First-principles data

[LDA] elemental silicon (No. 12), +2.4% (010) biaxial strain (remark: without LO-TO splitting): ω_max(Γ) = 518 cm^-1 [lab value: unstrained Si (diamond cubic, Fd-3m): highest zone-centre phonon 520 cm⁻¹ (single crystal, micro-Raman)]
[PET-MAD-S 1.6 (machine-learned potential)] In5N2Sb3 (No. 8) (remark: without LO-TO splitting): ω_max(Γ) = 486 cm^-1
[SOGGA] Cd5ZnS2Te4 (No. 156) (remark: without LO-TO splitting): ω_max(Γ) = 306 cm^-1
[PET-OMAD-S (machine-learned potential)] Cd2Si (No. 225) (remark: without LO-TO splitting): ω_max(Γ) = 180 cm^-1